hcp technetium
functional: revPBE+D3
sound velocity, longitudinal: 6.77 km s⁻¹
speed of sound (shear): 3.66 km s⁻¹
Debye temperature (Θ_D): 505 K
experiment: longitudinal speed of sound 6220 m/s (hcp, polycrystal, 298 K), transverse speed of sound 3.27 km/s (hcp, polycrystal, 298 K), Debye temperature 454 K (compiled low-temperature limit)

pyrite-type platinum diantimonide
functional: revPBE+D3
sound velocity, longitudinal: 4.38 km s⁻¹
speed of sound (shear): 2.42 km s⁻¹
Debye temperature (Θ_D): 284 K
experiment: Debye temperature 325 K (single crystal, 300 K, calorimetric, approximate, heat capacity)